PBEsol run on rhombohedral AlBi₂O₆Sc (R3̄) finished: unit cell dimension a = 5.621 Å, lattice parameter c = 13.24 Å, D_calc = 8.056 g/cm³, avg. NN distance r_NN = 2.034 Å
PBE run on tetragonal CHfNTi (P4/mmm) finished: unit cell dimension a = 3.137 Å, lattice parameter c = 4.493 Å, D_calc = 9.476 g/cm³, avg. NN distance r_NN = 2.219 Å, shortest Ti–neighbor distance in the first coordination shell = 2.219 Å, maximum distance from Ti to its first-shell neighbors = 2.246 Å
PBEsol run on AlGaO₃, 2D sheet finished: unit cell dimension a = 2.974 Å, avg. NN distance r_NN = 1.822 Å, vertical height h between the lowest and highest atoms = 4.418 Å
PBEsol run on orthorhombic AsCd₃Sb (Cmme), at 3 GPa finished: unit cell dimension a = 7.658 Å, b-axis length = 10.20 Å, lattice parameter c = 6.451 Å, D_calc = 7.037 g/cm³, avg. NN distance r_NN = 2.704 Å, shortest Cd–neighbor distance in the first coordination shell = 2.642 Å
PBEsol run on rhombohedral Al₂CTe (R3m) finished: unit cell dimension a = 3.624 Å, lattice parameter c = 19.99 Å, D_calc = 4.240 g/cm³, avg. NN distance r_NN = 2.142 Å, shortest Al–neighbor distance in the first coordination shell = 1.934 Å, maximum distance from Al to its first-shell neighbors = 2.110 Å
PBEsol run on Hf2Si2PI (P4mm), +1% uniaxial strain along [001] finished: unit cell dimension a = 3.555 Å, lattice parameter c = 8.941 Å, D_calc = 8.391 g/cm³, avg. NN distance r_NN = 2.658 Å, shortest P–neighbor distance in the first coordination shell = 2.645 Å, maximum distance from P to its first-shell neighbors = 2.645 Å
PBE run on trigonal C₂Ge₂Si₃Ta (P3m1), at 4 GPa finished: unit cell dimension a = 3.074 Å, lattice parameter c = 13.82 Å, D_calc = 6.381 g/cm³, avg. NN distance r_NN = 2.114 Å, mean Ta-site bond distance (CN = 10) = 2.912 Å
PBE run on orthorhombic GeMn₂SiSm₃ (Pbcm) finished: unit cell dimension a = 5.821 Å, b-axis length = 7.788 Å, lattice parameter c = 13.26 Å
PBE run on hexagonal Al₃Cr₆Ga₂ (P6₃mc) finished: unit cell dimension a = 8.421 Å, lattice parameter c = 5.095 Å
PBEsol run on LiAlO2 (P41212), +0.8% biaxial strain in the (001) plane finished: unit cell dimension a = 5.215 Å, lattice parameter c = 6.224 Å, D_calc = 2.587 g/cm³, avg. NN distance r_NN = 1.810 Å, shortest Li–neighbor distance in the first coordination shell = 1.945 Å, maximum distance from Li to its first-shell neighbors = 2.055 Å; vs measured: unstrained LiAlO2 (P41212): a = 5.169, c = 6.268 Å; unstrained LiAlO2 (γ-NaAlO2 type, P41212): density 2.56 g/cm³
r2SCAN run on hexagonal Ag₂S₆TeV₃ (P6̄2m), -1.2% uniaxial strain along [1-100] finished: unit cell dimension a = 5.485 Å, lattice parameter c = 8.056 Å, D_calc = 5.408 g/cm³, avg. NN distance r_NN = 2.395 Å, shortest Te–neighbor distance in the first coordination shell = 2.637 Å, maximum distance from Te to its first-shell neighbors = 2.637 Å; vs measured: unstrained Ag2S6TeV3 (P-62m): a = 5.535, c = 8.025 Å (293 K, X-ray diffraction)
PBE run on rhombohedral AlIn₂O₆Sc (R3) finished: unit cell dimension a = 5.331 Å, lattice parameter c = 14.25 Å, D_calc = 5.646 g/cm³, avg. NN distance r_NN = 2.006 Å
PBE run on SnZrS2Te2, sheet finished: unit cell dimension a = 3.827 Å, b-axis length = 6.914 Å, avg. NN distance r_NN = 2.682 Å, vertical height h between the lowest and highest atoms = 3.325 Å, shortest S–neighbor distance in the first coordination shell = 2.497 Å, maximum distance from S to its first-shell neighbors = 2.796 Å
PBE+D3(BJ) run on trigonal Al₂B₂N₃P (P3m1) finished: unit cell dimension a = 2.646 Å, lattice parameter c = 14.96 Å, D_calc = 2.719 g/cm³, avg. NN distance r_NN = 1.861 Å
rev-vdW-DF2 run on tetragonal ordered MnSe₀.₂₅Te₀.₇₅ (P4mm), +0.5% biaxial strain in the (001) plane finished: unit cell dimension a = 4.083 Å, lattice parameter c = 12.00 Å, D_calc = 5.655 g/cm³, avg. NN distance r_NN = 2.589 Å, shortest Te–neighbor distance in the first coordination shell = 2.654 Å, maximum distance from Te to its first-shell neighbors = 2.659 Å
PBEsol run on ordered InSe₀.₅S₀.₅, 2D sheet finished: unit cell dimension a = 3.935 Å, b-axis length = 10.97 Å, avg. NN distance r_NN = 2.565 Å, vertical height h between the lowest and highest atoms = 3.246 Å
PBEsol run on rutile O₂Sn, at 12 GPa finished: unit cell dimension a = 4.665 Å, lattice parameter c = 3.185 Å, D_calc = 7.221 g/cm³, avg. NN distance r_NN = 2.016 Å, shortest Sn–neighbor distance in the first coordination shell = 2.016 Å, maximum distance from Sn to its first-shell neighbors = 2.045 Å; vs measured: O2Sn (P42/mnm) at ambient pressure: a = 4.737, c = 3.186 Å (diffraction); O2Sn (cassiterite, P42/mnm) at ambient pressure: density 6.95 g/cm³ (single crystal)
PBE run on tetragonal AgLaPbSb (P4/nmm), +3% biaxial strain in the (110) plane finished: unit cell dimension a = 4.687 Å, lattice parameter c = 10.43 Å, D_calc = 8.359 g/cm³, avg. NN distance r_NN = 3.120 Å, shortest Ag–neighbor distance in the first coordination shell = 2.950 Å, maximum distance from Ag to its first-shell neighbors = 3.575 Å
PBE run on tetragonal AlO₃Y (I4/mcm) finished: unit cell dimension a = 5.249 Å, lattice parameter c = 7.475 Å, D_calc = 5.286 g/cm³, avg. NN distance r_NN = 1.979 Å; vs measured: AlO3Y (Pnma): density 5.37 g/cm³ (298 K, Ce-activated)
PBE run on zabuyelite (CLi₂O₃) (C2/c) finished: unit cell dimension a = 8.373 Å, b-axis length = 5.016 Å, lattice parameter c = 6.320 Å, D_calc = 2.025 g/cm³, avg. NN distance r_NN = 1.500 Å, β (conventional cell) = 114.1 °; vs measured: a = 8.361, b = 4.977, c = 6.196 Å (298 K, neutron powder diffraction, on the paper's own axes), density 2.11 g/cm³ (monoclinic, 298 K)
PBE run on Be15V6Ni8 (Fm-3m) finished: unit cell dimension a = 10.36 Å
PBE+D3(BJ) run on trigonal ordered WS₁.₂₅Se₀.₇₅ (P3m1), -3% biaxial strain in the (0001) plane finished: unit cell dimension a = 3.104 Å, lattice parameter c = 25.03 Å, D_calc = 9.003 g/cm³, avg. NN distance r_NN = 2.424 Å, shortest W–neighbor distance in the first coordination shell = 2.391 Å, maximum distance from W to its first-shell neighbors = 2.516 Å
PBEsol run on rhombohedral AlFeLa₂O₆ (R3̄) finished: unit cell dimension a = 5.362 Å, lattice parameter c = 13.00 Å, D_calc = 7.029 g/cm³, avg. NN distance r_NN = 2.007 Å, shortest La–neighbor distance in the first coordination shell = 2.471 Å, maximum distance from La to its first-shell neighbors = 2.471 Å
PBE run on ZrO2 (P42/nmc), at 4 GPa finished: unit cell dimension a = 3.602 Å, lattice parameter c = 5.217 Å, D_calc = 6.046 g/cm³, avg. NN distance r_NN = 2.079 Å, shortest O–neighbor distance in the first coordination shell = 2.079 Å, maximum distance from O to its first-shell neighbors = 2.079 Å; vs measured: ZrO2 (tetragonal, P42/nmc) at ambient pressure: a = 5.11 Å (face-centred fluorite-type cell), density 6.04 g/cm³ (ceramic)
PBE run on orthorhombic AlAs₃GaIn (Imm2) finished: unit cell dimension a = 4.160 Å, b-axis length = 4.166 Å, lattice parameter c = 17.68 Å, D_calc = 4.729 g/cm³, avg. NN distance r_NN = 2.525 Å, shortest In–neighbor distance in the first coordination shell = 2.638 Å
rev-vdW-DF2 run on trigonal CGePbSi (P3m1), at 6 GPa finished: unit cell dimension a = 3.500 Å, lattice parameter c = 21.18 Å, D_calc = 7.093 g/cm³, avg. NN distance r_NN = 2.196 Å, shortest Ge–neighbor distance in the first coordination shell = 2.281 Å, maximum distance from Ge to its first-shell neighbors = 2.416 Å
PBEsol run on monoclinic O₅Pb₂Te (C2/c) finished: unit cell dimension a = 13.01 Å, b-axis length = 5.757 Å, lattice parameter c = 7.557 Å, D_calc = 8.783 g/cm³, avg. NN distance r_NN = 2.055 Å, β (conventional cell) = 123.8 °; vs measured: density 8.806 g/cm³ (ottoite, calculated from X-ray cell)
PBEsol run on monoclinic Ir₃Pt₅Si₈ (Pm), at 4.5 GPa finished: unit cell dimension a = 5.417 Å, b-axis length = 3.548 Å, lattice parameter c = 11.89 Å, D_calc = 12.91 g/cm³, avg. NN distance r_NN = 2.400 Å, mean Ir-site bond distance (CN = 10) = 2.617 Å
PBE run on rhombohedral Al₂HfO₆Sr (R32) finished: unit cell dimension a = 5.317 Å, lattice parameter c = 12.92 Å, D_calc = 6.553 g/cm³, avg. NN distance r_NN = 1.977 Å
PBE+U run on Co2V4O13 (C2/m) finished: unit cell dimension a = 11.56 Å, b-axis length = 3.734 Å, lattice parameter c = 11.22 Å, β (conventional cell) = 100.1 °
rev-vdW-DF2 run on hexagonal AsIW (P6̄m2) finished: unit cell dimension a = 3.392 Å, lattice parameter c = 12.96 Å, D_calc = 9.918 g/cm³, avg. NN distance r_NN = 2.690 Å
PBEsol run on smithsonite (CO₃Zn) (R3̄c), at 10 GPa finished: unit cell dimension a = 4.604 Å, lattice parameter c = 14.28 Å, D_calc = 4.767 g/cm³, avg. NN distance r_NN = 1.440 Å, shortest Zn–neighbor distance in the first coordination shell = 2.053 Å, maximum distance from Zn to its first-shell neighbors = 2.053 Å; vs measured: CO3Zn (R-3c) at ambient pressure: a = 4.646, c = 15.002 Å (single crystal, single-crystal X-ray diffraction); CO3Zn (smithsonite, R-3c) at ambient pressure: density 4.35 g/cm³